{"formula": "ytterbium molybdenum nitride (Yb2MoN4)", "sg": "Pnma", "xc": "DFT-r2SCAN", "remark": "the magnetic order is undecided", "largest atomic moment [μB]": 0.83, "magnetisation [T]": 0.00, "lead of parallel spins over the best other order [meV per magnetic atom]": -1}
{"formula": "WFeBi2 intermetallic", "sg": "Pm", "xc": "r2SCAN+rVV10", "volume [Å³/atom]": 23.9}
{"formula": "Y2Fe2C2H", "sg": "Pmmm", "xc": "DFT-r2SCAN", "net magnetic moment [μB/atom]": 0.00}
{"formula": "strontium copper ruthenium oxide (SrCuRuO5)", "sg": "C2/c", "xc": "DFT-r2SCAN", "density [g/cm³]": 5.33, "energy above competing phases [meV/atom]": 163, "cohesive energy [eV/atom]": 4.69}
{"formula": "AlTiNS2", "sg": "P-3m1", "xc": "r2SCAN+rVV10", "volume [Å³/atom]": 15.2}
{"formula": "strontium palladium silicide (SrPd3Si5)", "sg": "Pmmn", "xc": "DFT-r2SCAN", "net magnetic moment [μB/atom]": 0.00}
{"formula": "silver titanium sulfide (Ag5TiS4)", "sg": "P-1", "xc": "r2SCAN+rVV10", "volume [Å³/atom]": 19.2}
{"formula": "MnCo2Ir intermetallic", "sg": "P4/mmm", "xc": "DFT-r2SCAN", "net magnetic moment [μB/atom]": 2.17}
{"formula": "K2Hg3Sn2 intermetallic", "sg": "R-3m", "case": "(11-20) surface", "xc": "r2SCAN+rVV10", "surface energy [J/m2]": 0.29}
{"formula": "CaCrAs", "sg": "P4/nmm", "xc": "DFT-r2SCAN", "formation energy [eV/atom]": -0.83}
{"formula": "lithium orthophosphate", "sg": "I-42m", "lab value": "Li3PO4 (γ, Pnma): band gap = 8.0 eV (single crystal)", "xc": "DFT-HSE06", "calculated least direct gap [eV]": 8.59}
{"formula": "titanium niobium oxide (TiNb2O3)", "sg": "P4/mmm", "xc": "DFT-r2SCAN", "formation energy [eV/atom]": -2.41}
{"formula": "PbF2", "sg": "Fm-3m", "lab value": "band gap = 5.84 eV (298 K, reflectance)", "xc": "G0W0 with spin-orbit coupling", "calculated band gap [eV]": 6.73}
{"formula": "titanium vanadium nitride (Ti3VN4)", "sg": "I4/mmm", "xc": "DFT-r2SCAN", "volume [Å³/atom]": 9.4}
{"formula": "VO2", "sg": "Pbcn", "xc": "constrained RPA (on r2SCAN's bands without spin)", "Hund's coupling J in the frontier d bands by constrained RPA [eV]": 0.41, "ratio of the cost of moving an electron between two ions to its orbitals' spread by hopping": 1.04, "ratio U/W of the frontier d bands by constrained RPA": 1.37, "repulsion U in the frontier d bands by constrained RPA [eV]": 3.1}
{"formula": "manganese vanadium fluoride (MnVF7)", "sg": "C2/m", "xc": "r2SCAN+U", "remark": "the magnetic order is undecided", "net magnetic moment [μB/atom]": 0.33}